- CdMgScSr, (110)-cut slab, about 8 Å thick, with Ba for the outermost Sr: DFT-PBE theoretical E$_g$ 0.0 eV
- (110) chalcopyrite AlCuS$_2$ surface, 3.8 Å film: DFT-PBEsol ionization potential (IP) 6.0 eV
- MoN$_2$Nb (No. 25), neutral native N interstitial, 32-atom cell: DFT-PBEsol DOS near E$_F$ (about ±0.4 eV) 0.349 states/eV per atom
- (001) PtSn4-type IrSn$_4$ surface, 9.5 Å film: r2SCAN+SOC vacuum work function 4.4 eV
- Ni$_3$Pd$_2$ (No. 139): SevenNet-l3i5 (machine-learned potential) (remark: doubtful: it relaxed to a cell whose proportions differ from the given one's by over 8%) ΔH$_f$ 0.1 eV per atom
- (11-20) CoFeNi surface (No. 156), 3.7 Å film: DFT-PBEsol net spin moment 1.8 μB per atom
- LiNbO3-type LiO$_3$Ta: SevenNet-l3i5 (machine-learned potential) average volume per atom 11 Å³/atom; vs observed: volume = 10.57 Å³/atom (293 K, diffraction)
- Al$_4$Cu (No. 12): EAM (force field) (remark: without LO-TO splitting) highest optical phonon frequency at Γ 380 cm^-1
- Zr2O2STe (P21): MACE-MPA-0 (machine-learned potential) ΔH$_f$ -2.3 eV per atom
- (001) KSbSe$_2$ surface (No. 13), 12.5 Å film: HSE06@PBE theoretical E$_g$ 1.7 eV
- CaSb$_2$Zn$_2$ (No. 164), substitutional Al impurity at the Zn site, 1 in 12: DFT-r2SCAN lattice parameter a 4.476 Å, length of lattice vector c 7.386 Å, mean distance between the dopant and its 4 nearest neighbours 2.699 Å, atomic volume change ΔΩ/Ω$_0$ 0.538 %
- ordered InP$_{0.5}$As$_{0.5}$ (No. 198): DFT-HSE06 theoretical E$_g$ 0.0 eV